{"compound": "Y₄MnCuTi₂O₁₂", "space_group": "No. 2", "system": "-4.5% biaxial strain in the (001) plane", "method": "DFT-PBE", "a-axis length [Å]": 5.094, "lattice parameter b [Å]": 5.505, "c-axis lattice parameter [Å]": 8.024, "volumetric mass density [g/cm^3]": 5.627, "⟨dNN⟩ [Å]": 1.995, "minimum first-shell coordination distance d_min of Mn [Å]": 1.899}
{"compound": "alpha-WP₂", "system": "at 6 GPa", "method": "DFT (r2SCAN)", "a-axis length [Å]": 8.408, "lattice parameter b [Å]": 3.150, "c-axis lattice parameter [Å]": 7.422, "volumetric mass density [g/cm^3]": 9.521, "⟨dNN⟩ [Å]": 2.363, "minimum first-shell coordination distance d_min of P [Å]": 2.160, "lab value": "WP2 (alpha, monoclinic OsGe2-type, C2/m): a = 8.49, b = 3.162, c = 7.456 Å (single crystal, single-crystal X-ray diffraction, on the paper's own axes); WP2 (α, C2/m) at ambient pressure: density = 9.3 g/cm³"}
{"compound": "HfZrN2", "space_group": "P4mm", "system": "+2% biaxial strain in the (001) plane", "method": "DFT-PBEsol", "a-axis length [Å]": 3.256, "c-axis lattice parameter [Å]": 13.50, "volumetric mass density [g/cm^3]": 10.36, "⟨dNN⟩ [Å]": 2.238, "minimum first-shell coordination distance d_min of Zr [Å]": 2.268, "maximum distance from Zr to its first-shell neighbors [Å]": 2.303}
{"compound": "mercury zinc sulfide HgZn₅S₆", "space_group": "No. 156", "method": "DFT-PBE", "CBM effective mass [m₀]": 0.16}
{"compound": "Sr₂SeSO₆", "space_group": "No. 6", "method": "DFT-PBEsol", "reciprocal of the direction-averaged inverse hole effective mass [m₀]": 2.721}
{"compound": "intermetallic TaWCo₆", "space_group": "No. 187", "system": "-1.2% uniaxial strain along [11-20]", "method": "PET-MAD-S 1.6 (machine-learned potential)", "cell volume per atom [Å³ per atom]": 11.3}
{"compound": "Tl4CoO3", "space_group": "C2/c", "method": "PBE+U", "cell volume per atom [Å³ per atom]": 24.3}
{"compound": "indium aluminum arsenide InAl₂As₃", "space_group": "No. 156", "method": "DFT-PBEsol", "calculated VBM–CBM gap [eV]": 0.58}
{"compound": "intermetallic Hg₅Al₃", "space_group": "No. 5", "method": "DFT (LDA)", "cell volume per atom [Å³ per atom]": 20.8}
{"compound": "zirconium lead silicide Zr₂PbSi", "space_group": "No. 31", "method": "DFT-PBE", "cell volume per atom [Å³ per atom]": 21.5}
{"compound": "Mn₂SbBi", "space_group": "No. 38", "method": "DFT-PBE", "net magnetic moment μ [μB/atom]": 0.01}
{"compound": "zinc hafnium tin oxide Zn₂HfSnO₆", "space_group": "No. 146", "method": "DFT (r2SCAN)", "formation enthalpy [eV atom⁻¹]": -2.30}